DFT results

According to r2SCAN, Mn5Au3Ga (Amm2) has a calculated bandgap energy of 0.00 eV. At the r2SCAN level, TlPbBiF6 (No. 174) shows a volume per atom of 15.7 Å^3/atom. At the r²SCAN+D4 level, LiOH·4H2O (No. 1) shows a calculated bandgap energy of 5.46 eV. According to r2SCAN, Au3In (No. 221) has a heat of formation of -0.12 eV per atom. According to r²SCAN+rVV10, PbAl2Te4 (I422) has a net magnetization of 0.00 Bohr magnetons per atom. According to r2SCAN, Na2EuTa2O7 (No. 139) has a volume per atom of 13.1 Å^3/atom. According to r2SCAN, ScAgSn (F-43m) has a compression modulus of 67 GPa. At the r²SCAN+rVV10 level, Na3SbTe4 (No. 215) shows a volume per atom of 53.6 Å^3/atom. According to r²SCAN+U+rVV10, MnTi2Br8 (C2/m) has a volume per atom of 27.9 Å^3/atom. According to r²SCAN+rVV10, UTiO5 (No. 28) has a net magnetization of 0.00 Bohr magnetons per atom. According to HSE06 with spin-orbit coupling, CaBi2Te4 (No. 166) has a HSE06 energy gap without minus with spin-orbit interaction of 0.95 eV. At the r²SCAN+U level, NaFe2NbO6 (No. 146) shows a calculated density of 4.87 g/cm3 and a decomposition energy (negative if stable) of 60 meV/atom. At the r²SCAN+U level, PbSb2O6-type SrSb2O6 (No. 162) shows a calculated density of 5.42 g/cm3 and a decomposition energy (negative if stable) of -104 meV/atom. At the r2SCAN level, LiMoTeS (No. 216) shows a heat of formation of -0.83 eV per atom. According to r²SCAN+U fit to orders, Monte Carlo, alpha-Fe2O3 has a Néel temperature T_N from a fit to the energies of magnetic orderings of 784 K. In experiments on it, the Néel temperature is 950 K (α, corundum, canted spin structure). At the DD-r²SCANH with spin-orbit coupling level, Zn2(BO3)(OH) (No. 4) shows a calculated bandgap energy of 7.13 eV. In experiments on it, the band gap is 5.33 eV (powder, 295 K, diffuse reflectance).